Compound  Space group  Case  Theory  Remark  Result  observed
SrTiPt2Ga  I-4m2  -1.5% biaxial strain in the (001) plane  PET-OMAD-S (machine-learned potential)  -  volume 19.5 Å³/atom  -
ZrW2MoSi8  Pmmm, no. 47  -  r2SCAN  -  calculated band gap 0.00 eV  -
gallium(III) nitride  P42/mnm, no. 136  -  PBEsol  -  bulk modulus 176 GPa  GaN (hexagonal, P63mc): bulk modulus 193 GPa (isotropic Voigt average from measured single-crystal stiffnesses)
wurtzite SiGe  P63mc  -  r2SCAN  without LO-TO splitting  highest zone-center phonon frequency 413 cm-1  Si0.5Ge0.5 (diamond-type random alloy, Fd-3m): highest zone-centre phonon 490 cm⁻¹ (film, 300 K, Raman scattering)
Pt5GaP  P4/mmm  -  SevenNet-l3i5 (machine-learned potential)  without LO-TO splitting  highest zone-center phonon frequency 319 cm-1  -
TaAu  P4/nmm, no. 129  -  PET-OMat-S (machine-learned potential)  -  lowest optical phonon at the zone centre (negative if imaginary) 90.37 cm⁻¹  -
ZrHfGa6  P4/mmm, no. 123  -  LDA  doubtful  density of states within about 0.2 eV of the Fermi level 0.456 states/eV per atom  -
TiSi  P4/mmm  -  HSE06  -  density of states within about 0.2 eV of the Fermi level 0.373 states/eV per atom; mean Fermi velocity 5.745 10⁵ m/s  -
Be5Ti  P6/mmm, no. 191  in the Be5Zr lattice  LDA  -  density of states within about 0.2 eV of the Fermi level 0.341 states/eV per atom  -
Ti3Cu  P4/mmm  -  PBEsol  without LO-TO splitting  highest zone-center phonon frequency 273 cm-1  -
CaY2Ru  P4/mmm, no. 123  -  HSE06  -  lowest optical phonon at the zone centre (negative if imaginary) 75.97 cm⁻¹  -
MgHgZn2S4  R3m, no. 160  -  PBEsol  doubtful  mean electronic relative permittivity 6.371; mean lattice thermal conductivity at 300 K 2.802 W/(m K); lattice thermal conductivity across the c axis at 300 K 3.867 W/(m K); mean lattice thermal conductivity at 300 K with a single isotope of each element 2.890 W/(m K); long-wavelength refractive index (mean over directions) 2.524  -
BiAlF6  R-3, no. 148  pressurized to 16 GPa  r2SCAN  -  volume 10.9 Å³/atom  -
Ni3Pd  Fmmm, no. 69  -  HSE06  -  volume 12.4 Å³/atom  -
TeSeO6  R-3, no. 148  +1.2% axial strain in the [0001] direction  r2SCAN  -  mean transverse strain -0.453 %  -
Sr3Y4O9  R3, no. 146  -  HSE06  -  density 4.935 g/cm³; mean distance to the nearest neighbour 2.265 Å; lattice constant a 5.937 Å; lattice constant c 25.21 Å; mean distance from the Y site to its 6 nearest neighbours 2.284 Å  -
PdPtGe2  Pmn21  -  PET-MAD-S 1.6 (machine-learned potential)  -  formation energy -0.46 eV/atom  -
InGa2P2As  I-4m2, no. 119  -  BEEF-vdW  -  mean electron effective mass 0.04 m_e  -
magnesium metaphosphate  P-31m, no. 162  -  r²SCAN0  -  calculated band gap 9.69 eV  -
WNi3In2  P4/mmm, no. 123  -  r2SCAN  -  volume 14.4 Å³/atom  -
KGdTe2  R-3m, no. 166  +0.8% axial strain in the [0001] direction  TASK  -  largest spin moment on one atom 6.788 μB  -
LaY2O4I  P4/mmm, no. 123  -  LDA  -  formation energy -3.54 eV/atom  -
MgPbF6  R-3, no. 148  -  r²SCAN+D3(BJ)  -  calculated smallest direct gap 4.027 eV  -
Sr2AsCl  R-3m, no. 166  -  PBEsol  doubtful  mean electronic relative permittivity 5.987; long-wavelength refractive index (mean over directions) 2.447  -
chalcopyrite CuGaSe2  I-42d  -0.8% uniaxial strain along [100]  WC  doubtful: the gap is so narrow that the bands may be crossed or inverted  calculated band gap 0.10 eV  unstrained CuGaSe2 (chalcopyrite, I-42d): band gap 1.7 eV (direct)
NaRhF6  R-3  -  BLYP  -  calculated band gap 0.00 eV  -
Mg3PbSe4  I-42m, no. 121  -  PET-OMAD-S (machine-learned potential)  without LO-TO splitting  highest zone-center phonon frequency 287 cm-1  -
Mo3Rh  Pm-3n, no. 223  -  HSE06  doubtful: it includes the strain energy of another functional's geometry  formation energy 0.05 eV/atom  -
Ca3MgPSbI2  Pm, no. 6  -  PBEsol  without LO-TO splitting  highest zone-center phonon frequency 283 cm-1  -
mercury(II) bromide  P3m1, no. 156  -  HSE06  -  calculated band gap 2.63 eV  HgBr2 (Cmc21): band gap 3.5 eV (end member of Hg(Br,I)2 series)
PbGe9  Cm, no. 8  -  PBEsol  -  elastic Debye temperature 289.5 K  -
Ta3Rh5  Cmmm  +1.6% biaxial strain in the (001) plane  PBEsol  -  lowest optical phonon at the zone centre (negative if imaginary) 101.0 cm⁻¹  -